Calculated properties

Li4BaN2 in I41/amd, (110) surface, 6.8 Å film; PBE; valence band maximum below the vacuum level 1.8 eV
SnHgSe2 in Cm, sheet, 3 layers; r2SCAN+D3(BJ) (remark: doubtful); valence band maximum below the vacuum level 5.6 eV
TiO2(B) in C2/m, No. 12, (001) surface plane, 12.5 Å film; PBEsol; valence band maximum below the vacuum level 6.9 eV; vs expt.: TiO2 (P42/mnm): ionisation energy = 7.36 eV (single crystal, (001) face, photoelectron spectroscopy)
cooperite (PtS), (101) surface plane, 9.2 Å film; PBE0@PBE; valence band maximum below the vacuum level 6.8 eV
AuBr, Te incorporated on the Br sublattice in a sheet, 12.5% Te; HSE06 (remark: doubtful); valence band maximum below the vacuum level 5.6 eV
In5NAs4 in R3m, No. 160, (11-20) surface plane, 8.5 Å film; r2SCAN; valence band maximum below the vacuum level 5.3 eV
Ag2GeS3 in Cmc2_1, No. 36, (100) surface plane, 5.8 Å film; PBEsol; valence band maximum below the vacuum level 5.7 eV
PbSnS2 in R-3m, (11-20) surface, 8.4 Å film; PBE; valence band maximum below the vacuum level 4.5 eV
In2SeS in R3m, sheet, 2 layers; PBE+D3(BJ) (remark: doubtful); valence band maximum below the vacuum level 6.0 eV
rutile SnO2, (100) surface plane, 4.8 Å film; PBEsol; valence band maximum below the vacuum level 8.1 eV; vs expt.: SnO2 (P42/mnm): ionisation energy = 7.9 eV (valence band maximum relative to vacuum)
anticotunnite Na2S, (001) surface plane, 8.3 Å film; HSE06@PBE; valence band maximum below the vacuum level 4.5 eV
BiSbSeTe2, sheet; HSE06@PBE (remark: doubtful); valence band maximum below the vacuum level 5.3 eV
Ga2AsI in Cm, sheet, 1 layer; r2SCAN+D3(BJ) (remark: doubtful); valence band maximum below the vacuum level 4.6 eV
ScAlN2 in P4/mmm, (110) surface, 12.9 Å film; PBEsol; valence band maximum below the vacuum level 3.7 eV
Sc3Al2N5 in Immm, (001) surface, 7.6 Å film; SCAN; valence band maximum below the vacuum level 3.2 eV
ordered Sn0.5Ge0.5S1.25Se0.75, free-standing 2D crystal; HSE06 (remark: doubtful); valence band maximum below the vacuum level 6.4 eV
Ga2AlSb3 in P3m1, No. 156, (11-20) surface plane, 4.4 Å film; HSE06@PBE; valence band maximum below the vacuum level 5.2 eV
GaN, (10-10) surface plane, 11.2 Å film; HSE06@PBE; valence band maximum below the vacuum level 6.5 eV; vs expt.: GaN (P63mc): ionisation energy = 7.5 eV (p-type; sum of electron affinity and band gap)
CdHgZnTe3 in Imm2, (010) surface, 9.0 Å film; PBEsol; valence band maximum below the vacuum level 5.1 eV
ordered Al0.75In0.25N in Cm, No. 8, (010) surface plane, 8.0 Å film; WC; valence band maximum below the vacuum level 5.4 eV
Sn2GeSe6 in P-31m, sheet, 2 layers; HSE06@PBE; valence band maximum below the vacuum level 6.2 eV
chalcopyrite CuAlS2, (110) surface plane, 5.7 Å film; PBE; valence band maximum below the vacuum level 5.7 eV
w-BN in P6_3mc, No. 186, (11-20) surface plane, 6.4 Å film; r2SCAN; valence band maximum below the vacuum level 6.7 eV
SnGe2N4 in P21/m, (010) surface, 4.8 Å film; PBE+D3; valence band maximum below the vacuum level 6.0 eV
ordered Zr0.5Ti0.5O2 in I-4m2, No. 119, (100) surface plane, 5.9 Å film; PBE; valence band maximum below the vacuum level 6.6 eV
In2AlAs2Sb in Imm2, No. 44, (100) surface plane, 4.4 Å film; RPBE; valence band maximum below the vacuum level 5.0 eV
B2Te5 in I4/m, (100) surface, 11.5 Å film; revPBE; valence band maximum below the vacuum level 5.0 eV
wurtzite CdTe in P6_3mc, No. 186, (11-20) surface plane, 9.3 Å film; revPBE+D3(BJ); valence band maximum below the vacuum level 5.0 eV; vs expt.: CdTe (F-43m): ionisation energy = 5.78 eV
Si3AsP2, free-standing 2D crystal; PBE+D3(BJ); valence band maximum below the vacuum level 5.7 eV
rock-salt CaS in Fm-3m, (110) surface, 10.0 Å film; PBEsol; valence band maximum below the vacuum level 4.3 eV
orthorhombic Bi2Se3 in Pnma, (100) surface, 11.7 Å film; PBE; valence band maximum below the vacuum level 5.4 eV
Cu2InScO4 in P-3m1, (11-20) surface, 8.3 Å film; PBE; valence band maximum below the vacuum level 4.4 eV